With r²SCAN, we obtain for cubic LaRh4Y in #216 a volume of 18.2 Å^3/atom.
Calculations on monoclinic Br8K2PbPu in #10 with r²SCAN+rVV10 yield a volume of 37.2 Å^3/atom.
Calculations on cubic LaPt4Zn in #216 with r²SCAN yield a volume of 18.4 Å^3/atom.
Calculations on monoclinic Au3Pd2Sn8 in #10 with r²SCAN yield a volume of 23.7 Å^3/atom.
Calculations on rhombohedral AlGa6Zn2 in #146 with r²SCAN yield a volume of 17.8 Å^3/atom.
With r²SCAN, we obtain for tetragonal Ca2Ge4MgZn3 in #115 a volume of 19.8 Å^3/atom.
Calculations on cubic CoFe2V in #216 with r²SCAN yield a volume of 11.8 Å^3/atom.
Calculations on tetragonal IrSn8Sr2 in #123 with r²SCAN yield a volume of 26.3 Å^3/atom.
With r²SCAN, we obtain for monoclinic CuFePd in #12 a volume of 13.0 Å^3/atom.
Calculations on orthorhombic Ba2MnTe5Y in #36 with r²SCAN+rVV10 yield a volume of 35.0 Å^3/atom.
Calculations on monoclinic PtSbSi in #14 with r²SCAN yield a volume of 19.7 Å^3/atom. Measurements on PtSbSi (Pbca) find a volume of 18.99 Å³/atom (diffraction).
With r²SCAN, we obtain for cubic O12Rb4SnU3 in #229 a volume of 16.7 Å^3/atom.